Calculated properties

Task: estimate the PBEsol+D3(BJ) result for Xe (space group P63/mmc, No. 194).
Answer: average electron effective mass 0.36 m0

Task: estimate the HSE06 result for CaN6 (space group Fddd).
Answer: average electron effective mass 0.78 m0

Task: estimate the r2SCAN result for CsRbH2Cl4 (space group I422) (at 1 GPa).
Answer: average electron effective mass 0.44 m0

Task: estimate the vdW-DF result for BaCaMnO4 (space group I4mm) (remark: doubtful).
Answer: average electron effective mass 0.41 m0

As measured, Bi2S3 (Pnma) has an electron mass of 0.76 m_e (polycrystal, 3.4e+19 carriers per cm³, 295 K).
Q: What does r2SCAN+D3(BJ) give for Bi2S3 (space group P21/c, No. 14)?
A: The average electron effective mass is 0.21 m0.

Task: estimate the r2SCAN result for Mg4HfTiO8 (space group P-1, No. 2) (remark: doubtful).
Answer: average electron effective mass 3.21 m0

Q: What does r2SCAN give for InGa5P6 (space group Pmm2, No. 25)?
A: The average electron effective mass is 0.32 m0.

Q: What does r2SCAN+rVV10 give for CdGe2Br6 (space group C2/m, No. 12)?
A: The average electron effective mass is 0.50 m0.